Computed values

According to HSE06, tetragonal Ga₅MoSc₂(100) surface (I4mm) (6.1 Å film) has a calculated band gap of 0.00 eV.
At the PBE0@PBE level, InGa5PAs5 (Cm) shows a calculated band gap of 1.76 eV.
At the HSE06 level, monoclinic Ba₄GeP₄Sn (P2₁) shows a calculated band gap of 0.94 eV.
According to HSE06, trigonal InSn₂Te₃ (P3̄m1) has a calculated band gap of 0.00 eV.
According to LDA, tetragonal Cu₂Si₂Yb(100) surface (I4/mmm) (3.9 Å film) (remark: 4f levels left out) has a calculated band gap of 0.00 eV. Measurements on bulk Cu2Si2Yb (ThCr2Si2 type, I4/mmm) find a band gap of 0 eV (a metal, no gap).
According to HSE06, trigonal CoIr₂Ru₃ (P3̄m1) has a calculated band gap of 0.00 eV.
According to HSE06, tetragonal AlB₂Fe₂(100) surface (P4/mbm) (8.3 Å film) has a calculated band gap of 0.00 eV. In the lab, bulk AlB2Fe2 (Cmmm) shows a band gap of 0 eV (metallic, no gap).
At the HSE06 level, monoclinic CaClFeO₂(100) surface (C2/m) (9.4 Å film) (remark: not the ground state) shows a calculated band gap of 2.15 eV.
According to HSE06, the (100) surface of HfRhNiZn (I-4m2) (10.1 Å film) has a calculated band gap of 0.00 eV.
At the HSE06 level, orthorhombic C₃FeLa₃(001) surface (Cmcm) (8.2 Å film) shows a calculated band gap of 0.00 eV.
According to SCAN, monoclinic Al₃As₂Ga₂N₃ (C2) has a calculated band gap of 1.55 eV.
According to HSE06, tetragonal BiSn₄Te₅(110) surface (I4/m) (14.1 Å film) has a calculated band gap of 0.00 eV.
At the LDA level, rhombohedral BCdCl₂CsO₃Zn (R3) shows a calculated band gap of 3.04 eV.
At the HSE06+D3(BJ) level, monoclinic ordered WTe₁.₇₅S₀.₂₅ (Pm) shows a calculated band gap of 0.00 eV.
According to HSE06, monoclinic Ag₈AuPt₂(100) surface (C2/m) (21.0 Å film) has a calculated band gap of 0.00 eV.
According to LDA, the (100) surface of BaSrSi (Pnma) (12.6 Å film) has a calculated band gap of 0.23 eV.